Crystal & Symmetry & Functional & Result & measured \\
\hline
MgCdS2 & P3m1 & PET-MAD-S 1.6 (machine-learned potential) & heat of formation -1.26 eV/atom & - \\
C6H2F4 & P21/c & rVV10 & cell length a 4.451 angstrom; unit-cell edge length b 10.03 angstrom; volumetric mass density 1.906 g/cc; mean nearest-neighbour distance 1.271 angstrom; β angle of the conventional unit cell 107.3 ° & a = 4.472, b = 10.285, c = 6.342 Å (single crystal, 135 K, single-crystal diffraction, on the paper's own axes) \\
tetragonal indium scandium gallium nitride (In2Sc3Ga2N7) & I4mm & DFT-r2SCAN & cell length a 3.185 angstrom; c-axis length 31.34 angstrom; volumetric mass density 6.289 g/cc; mean nearest-neighbour distance 2.177 angstrom & - \\
AgHgF3 & Pm-3m & MGGAC & theoretical electronic band gap 0.17 eV & - \\
orthorhombic CN2OTe2 & P2_12_12_1 & HSE06+D3(BJ) & lowest photon energy hν with α ≥ 10 μm⁻¹ 1.328 eV; reflectivity R(λ = 589 nm) 32.01 %; real refractive index (589 nm) 3.052; k (589 nm) 1.240; real refractive index (193 nm) 1.755; k (193 nm) 0.940 & - \\
trigonal molybdenum vanadium gallium carbide (MoVGaC) & P-3m1 & PET-OMat-S (machine-learned potential) & wavenumber of the lowest-lying optical phonon at the Brillouin zone centre (negative if imaginary) 89.01 cm-1 & - \\
cubic NbRuFeIn intermetallic & F-43m & vdW-DF3-opt2 & volume per atom 15.0 Å^3/atom & - \\
hexagonal ZrCuAl intermetallic & P-62m & OFR2 & heat of formation -0.46 eV/atom & - \\